Within PBE+U, orthorhombic RbMnAlF₆ (Imma, orthorhombic) is found to have a maximum site-projected spin moment of 4.680 Bohr magnetons.
Within r2SCAN meta-GGA, Ba3VO5 (I4/mcm) is found to have a maximum site-projected spin moment of 0.930 Bohr magnetons.
Within PBE+U, monoclinic KBeGdF₆ (P2₁/m, monoclinic) is found to have a maximum site-projected spin moment of 6.840 Bohr magnetons.
Within DFT-LDA, orthorhombic CrSBr (Pmmn, orthorhombic) (ε_[001] = +0.8%, uniaxial) is found to have a maximum site-projected spin moment of 2.670 Bohr magnetons, a strain energy of 0.093 meV/atom and a uniaxial stress σ (positive in tension) of 0.178 GPa. In experiments on unstrained CrSBr (orthorhombic FeOCl-type, Pmmn), the ordered moment is 3.09 μB (for Cr, 1.8 K, neutron powder diffraction).
orthorhombic BaLa₃Ni₂O₈ (Amm2, orthorhombic) was studied in r2SCAN meta-GGA, where its maximum site-projected spin moment equals 1.460 Bohr magnetons.
rhombohedral LiCrMn₃O₈ (R3m, rhombohedral) was studied in r2SCAN meta-GGA, where its maximum site-projected spin moment equals 3.020 Bohr magnetons.
Within r2SCAN meta-GGA, PVO4 (Cmmm) (-1.2% biaxial strain in the (001) plane) is found to have a maximum site-projected spin moment of 1.312 Bohr magnetons. Experiment gives unstrained PVO4 (Cmcm) an ordered moment of 0.8 μB (for V, 2 K, neutron powder diffraction).
Within DFT (PBEsol), Li4MnCo3O8 (R-3m) (-3% biaxial strain in the (0001) plane) is found to have a maximum site-projected spin moment of 2.100 Bohr magnetons.